First-principles data

## rhombohedral La₂Zn₁₇ [R-3m, No. 166]
r²SCAN results
average DOS within approximately ±0.4 eV of the Fermi level: 0.249 states/eV per atom

## 2H-tungsten diselenide [P6₃/mmc, No. 194], (0001) plane strained biaxially by +2%, remaining dimensions unchanged
GFN1-xTB (tight binding) results
remark: without LO-TO splitting
ω_max(Γ): 302 cm-1
observed: unstrained WSe2 (P63/mmc): highest zone-centre phonon = 310 cm⁻¹ (resonant Raman scattering)

## CoPt [Pm-3m]
GGA-PBEsol results
magnetization M: 1.13 μB per atom
observed: CoPt (tetragonal, P4/mmm): saturation moment per atom = 1.18 μB

## Fe2Co3Cu3 [P4mm]
PET-OMat-S (machine-learned potential) results
atomic volume: 11.4 Å3/atom

## ZnCu2P2 [I4/mmm]
GGA-PBEsol results
frequency of the lowest Γ-point optical mode (negative values denote imaginary frequencies): -58.75 cm-1

## GeRuSe4 [Cmmm], at 1 GPa
GGA-PBE results
average DOS within approximately ±0.2 eV of the Fermi level: 0.812 states/eV per atom

## alpha-cesium lead chloride
PET-OMat-S (machine-learned potential) results
remark: without LO-TO splitting
ω_max(Γ): 110 cm-1

## rhombohedral CrMoN₂ [R-3m, No. 166], lattice parameters set to CrNbN₂ values
LAK results
magnetization M: 0.65 μB per atom

## monoclinic W₄Cr₃ [C2/m, No. 12]
GGA-PBEsol results
⟨dNN⟩ (Cr site, 8-fold coordination): 2.624 angstrom

## monoclinic Bi₆Se₂Te₇ [C2/m, No. 12]
r2SCAN+D3(BJ) results
calculated density: 7.550 g/cm^3
average nearest-neighbour interatomic distance: 2.991 angstrom
a-axis lattice constant: 7.507 angstrom
cell parameter along the b axis: 13.03 angstrom
unit-cell edge length c: 10.64 angstrom
lattice parameter β (conventional cell): 103.0 deg

## trigonal B₆Al₂P₇As [P3m1, No. 156]
GFN1-xTB (tight binding) results
atomic volume: 14.2 Å3/atom

## trigonal Ti₂Si₃C₅ [P3m1, No. 156]
r²SCAN results
a-axis lattice constant: 3.171 angstrom
unit-cell edge length c: 13.13 angstrom
calculated density: 3.486 g/cm^3
average nearest-neighbour interatomic distance: 1.917 angstrom
minimum distance from Ti to its nearest neighbors: 1.979 angstrom
longest Ti bond length in the first coordination shell: 2.092 angstrom

## rock-salt ZrN [Fm-3m]
PW91 results
density of states at the Fermi energy: 0.338 states/eV per atom
⟨vF⟩: 10.21 10⁵ m/s

## trigonal Sc₃InGa₂N₆ [P3m1, No. 156]
GGA-PBEsol results
static dielectric constant κ: 45.5

## cubic HgAg₃ [Pm-3m, No. 221]
PET-OMAD-S (machine-learned potential) results
bulk modulus K: 111 GPa

## monoclinic TlMn₆VO₁₂ [C2/m, No. 12]
PBE+U results
enthalpy of formation: -1.88 eV per atom